Calculated properties

We ran r2SCAN+rVV10 on Mn3Ge2O5(OH)4 (space group P31m) and found that its density is 3.80 g/cm³, its energy above competing phases is 20 meV/atom and its cohesive energy is 4.61 eV/atom.
When cubic Ru4UY3 (space group I-43m) is calculated with DFT-PBE, the density is 9.63 g/cm³, the energy above competing phases is 27 meV/atom, the cohesive energy is 6.02 eV/atom and the states at Fermi level is 0.58 per eV per atom.
When EuZrSiO5 (space group C2/c) is calculated with DFT-r2SCAN (remark: the magnetic order is undecided), the largest atomic moment is 6.64 μB, the magnetisation is 0.76 T and the lead of parallel spins over the best other order is 0.0 meV per magnetic atom.
We ran DFT-r2SCAN on cubic H6RuYZn (space group F-43m) and found that its density is 5.49 g/cm³, its cohesive energy is 3.16 eV/atom and its states at Fermi level is 0.49 per eV per atom.
When ThHfTe4 (space group P2/m) is calculated with r2SCAN+rVV10, the density is 7.23 g/cm³, the energy above competing phases is 76 meV/atom and the cohesive energy is 4.97 eV/atom.
When ZrCCl8 (space group P-1) (no spin) is calculated with r2SCAN+rVV10, the formation energy is -1.20 eV per atom.
We ran DFT-PBE on hexagonal dimagnesium silicide (space group P6_222) and found that its formation energy is -0.01 eV per atom. In the lab, Mg2Si (Fm-3m) shows a formation enthalpy of -67 kJ/mol.
When rhombohedral Li2NaP3Zn3 (space group R3m) is calculated with DFT-r2SCAN, the formation energy is -0.56 eV per atom.
We ran DFT-r2SCAN on T′-lanthanum copper oxide and found that its largest atomic moment is 0.48 μB, its magnetisation is 0.00 T and its lead of parallel spins over the best other order is -40.5 meV per magnetic atom. In the lab, La2CuO4 (Cmce) shows an ordered moment of 0.5 μB (for Cu, approximate).
We ran DFT-r2SCAN on monoclinic CaMgN3P (space group Cc) and found that its magnetic moment is 0.00 μB per atom.
We ran LAK on hexagonal MgSiSr (space group P-62m) and found that its volume is 25.5 Å³ per atom.
When rhombohedral NiO3Pt (space group R-3) is calculated with DFT-PBE, the density is 9.30 g/cm³, the energy above competing phases is 82 meV/atom and the cohesive energy is 4.48 eV/atom.
When orthorhombic F9O2Sn2 (space group Immm) is calculated with DFT-PBE, the volume is 15.6 Å³ per atom.
We ran DFT-HSE06 on monoclinic lithium metaperiodate (space group P2/c) and found that its calculated band gap is 2.85 eV.
We ran DFT-HSE06 on monoclinic Ag3BiI6 (space group C2/m) and found that its calculated least direct gap is 2.20 eV.
When monoclinic Mn3NiO8Zn (space group Cm) is calculated with DFT-PBE, the density is 5.18 g/cm³, the energy above competing phases is 17 meV/atom and the cohesive energy is 4.78 eV/atom.
We ran r2SCAN+rVV10 with independent particles and HSE06's gap on orthorhombic AuLiS (space group Cmme) (gap: HSE06, wavelength: 589, thickness: 500) and found that its electronic permittivity by independent particles is 6.28.
We ran r2SCAN+rVV10 on orthorhombic KRbSe3Ti (space group Cmcm) and found that its formation energy is -1.38 eV per atom.
When triclinic Cu9H2O20P4 (space group P-1) is calculated with DFT-r2SCAN, the formation energy is -1.48 eV per atom.
We ran r2SCAN+rVV10 on trigonal N2O2Si2V (space group P-3m1) and found that its bulk modulus is 110 GPa.
We ran r2SCAN+U+rVV10 on cubic Cl3CrRb (space group Pm-3m) and found that its magnetic moment is 0.80 μB per atom.
We ran DFT-r2SCAN on orthorhombic BReW (space group Fmmm) and found that its density is 17.78 g/cm³, its cohesive energy is 7.48 eV/atom and its states at Fermi level is 0.56 per eV per atom.
When monoclinic CoMnSi2 (space group P2_1) is calculated with r2SCAN+rVV10, the volume is 11.0 Å³ per atom.
When rhombohedral Cr3Mg2ScSe8 (space group R-3m) is calculated with DFT-r2SCAN, the density is 4.60 g/cm³, the energy above competing phases is 21 meV/atom and the cohesive energy is 3.94 eV/atom.